Simulation summary

SrMn₆O₁₂ (C2/m) / r2SCAN+U / VB1–VB2 splitting in the spin channel of the VBM: 0.18 eV
BaSrAg₂O₄ (I4/mmm) / r²SCAN / wavelength of the reflectance dip: 480 nm / reflectance at the local minimum of the reflection spectrum: 10 %
Hf2SiAs3 (P-4m2) / r²SCAN / average volume per atom: 18.1 Å³/atom
Be₂Sn₂As₃P (C2) / r²SCAN / electron effective mass in a direction tilted 2 degrees from the c axis: 0.24 m_0 / effective electron mass in the b direction: 0.25 m_0 / me* at 2° from the (100) plane normal: 1.5 m_0
TaFe₄Ag (F4̄3m) / r²SCAN / calculated energy gap: 0.00 eV
Sc₂RhPt (P4/mmm) / r²SCAN / bandwidth of hyperbolic dispersion: 0.00 eV / average interband dielectric loss factor ε″ over the 800–2500 nm band: 28
V₃Pd₁₃ (Amm2) / r²SCAN / calculated energy gap: 0.00 eV
AgSbSCl₂ (Cmcm) / HSE / calculated Eg (direct): 1.71 eV / calculated energy gap including spin-orbit interaction: 1.66 eV / calculated lowest direct bandgap including spin-orbit interaction: 1.66 eV
TiCrMn (Amm2) / r²SCAN / number of electrons in occupied 3d states per Ti atom: 2.9 / mean energy of the filled titanium 3d states measured from the Fermi level: -1.53 eV / number of electrons in occupied 3d states per Cr atom: 5.2 / mean energy of the filled chromium 3d states measured from the Fermi level: -1.99 eV / number of electrons in occupied 3d states per Mn atom: 5.8 / mean energy of the filled manganese 3d states measured from the Fermi level: -2.41 eV
Sr₅Ti₅O₁₃ (P1̄) / r2SCAN+U / VB1–VB2 splitting in the spin channel of the VBM: 0.41 eV
La3YAg2 (Pmc21) / r²SCAN / distance between the nearest lanthanum and silver atoms: 3.00 Å / distance between the nearest yttrium and silver atoms: 3.07 Å
Na₃Bi₂NpS₆ (C2/m) / r²SCAN / out-of-plane hole effective mass (⊥ ab): 35 m_0
C₁₄H₂₄N₂O₁₆S₂ (P1̄) / r2SCAN+rVV10 / electron effective mass along the a axis: 12 m_0
PuZn3P3 (Cmcm) / r²SCAN / total magnetic moment per atom: 0.00 μB per atom
Sc₂FeIrGa₄ (Amm2) / r²SCAN / mean atoms-in-molecules (AIM) charge on Sc: 1.58 e / mean atoms-in-molecules (AIM) charge on Fe: -0.43 e / mean atoms-in-molecules (AIM) charge on Ir: -1.67 e / mean atoms-in-molecules (AIM) charge on Ga: -0.26 e
KBiSe₂ (R3̄m) / GW (G0W0 from r2SCAN) / calculated energy gap: 1.96 eV [measured: band gap = 1.09 eV (powder, diffuse reflectance)]